{"formula": "In5P4As", "sg": "R3m", "xc": "GFN1-xTB (tight binding)", "cell volume per atom [Å³ per atom]": 27}
{"formula": "Hf3ZrO8", "sg": "P1", "xc": "SevenNet-0 (machine-learned potential)", "B_0 [GPa]": 167}
{"formula": "Mg2Zn2S3Se", "sg": "P3m1", "case": "biaxial ε_∥ = +2.4%, (10-10) plane", "xc": "BLYP+D3", "harmonic mean of the directional hole effective masses [m0]": 0.605, "total energy per atom referenced to zero strain [meV/atom]": 8.794, "average of the two in-plane principal stresses (tension taken as positive) [GPa]": 2.598}
{"formula": "KCuWCl6", "sg": "F-43m", "xc": "PBEsol", "ΔH_f [eV/atom]": -0.8}
{"formula": "Li2EuNb2O7", "sg": "Cmcm", "xc": "PBE+U", "ΔH_f [eV/atom]": -3.0}
{"formula": "TiMo3Se4Te4", "sg": "P3m1", "case": "+1% biaxial strain in the (0001) plane", "xc": "vdW-DF2", "computed band-gap energy [eV]": 0.0}
{"formula": "Sn2CGe", "sg": "P-4m2", "case": "at a pressure of 2 GPa", "xc": "r2SCAN", "remark": "without LO-TO splitting", "maximum zone-center phonon frequency (no LO-TO splitting) [cm^-1]": 492}
{"formula": "Ga3AlN4", "sg": "Pm", "case": "Pm order with 38% unlike pairs", "xc": "r2SCAN", "computed band-gap energy [eV]": 3.0, "measured": "Ga3AlN4 (alloy, P63mc): band gap = 3.95 eV (film, 106 nm, 300 K, spectroscopic ellipsometry)"}
{"formula": "SnGeO4", "sg": "P2_1/c", "case": "+1% equibiaxial strain in (001), other strain components zero", "xc": "PET-MAD-S 1.6 (machine-learned potential)", "total energy per atom referenced to zero strain [meV/atom]": 3.063, "average of the two in-plane principal stresses (tension taken as positive) [GPa]": 4.487}
{"formula": "hcp rhodium metal", "xc": "rSCAN", "average DOS within approximately ±0.2 eV of the Fermi level [states/eV per atom]": 1.671, "average Fermi velocity [10⁵ m/s]": 3.835}
{"formula": "InGa4As3Sb2", "sg": "Cm", "xc": "PBEsol", "cell volume per atom [Å³ per atom]": 26}
{"formula": "LuAgPF", "sg": "R3m", "xc": "vdW-DF-cx", "computed band-gap energy [eV]": 0.4}
{"formula": "PbMnTi2O6", "sg": "P4/mmm", "xc": "PBE+U", "effective mass of electrons [m0]": 0.38}
{"formula": "Mg2ZnO3", "sg": "P-3m1", "case": "+1% equibiaxial strain in (11-20), other strain components zero", "xc": "PBEsol", "total (electronic + ionic) dielectric constant": 15}
{"formula": "CuInPI", "sg": "I2_12_12_1", "xc": "PET-OMat-S (machine-learned potential)", "cell volume per atom [Å³ per atom]": 28}
{"formula": "Ti3MoSi4", "sg": "Pm", "xc": "PBEsol", "remark": "doubtful: it includes the strain energy of another functional's geometry", "ΔH_f [eV/atom]": -0.7}
{"formula": "NaLiTaVO6", "sg": "R3", "xc": "LDA", "cell volume per atom [Å³ per atom]": 10}
{"formula": "YInN2", "sg": "P-4m2", "xc": "LDA", "harmonic mean of the directional hole effective masses [m0]": 0.986}
{"formula": "Tl2MnC2O6", "sg": "R-3", "xc": "r2SCAN", "highest spin moment of any atom [μB]": 4.580}
{"formula": "ScAlN2", "sg": "R-3m", "xc": "PBE", "cell volume per atom [Å³ per atom]": 10}
{"formula": "HgPNI2", "sg": "Amm2", "xc": "rev-vdW-DF2", "remark": "doubtful", "lattice parameter b [angstrom]": 11.05}
{"formula": "Li2Pd3SN8", "sg": "R-3m", "xc": "PBE", "average DOS within approximately ±0.4 eV of the Fermi level [states/eV per atom]": 0.589}
{"formula": "InGa2AlO6", "sg": "Cm", "case": "ε_[010] = +2%, uniaxial", "xc": "PBEsol", "effective mass of electrons [m0]": 0.25}
{"formula": "WNbSSe3", "sg": "P3m1", "xc": "PET-OMAD-S (machine-learned potential)", "remark": "doubtful: it includes the strain energy of another functional's geometry", "ΔH_f [eV/atom]": -0.8}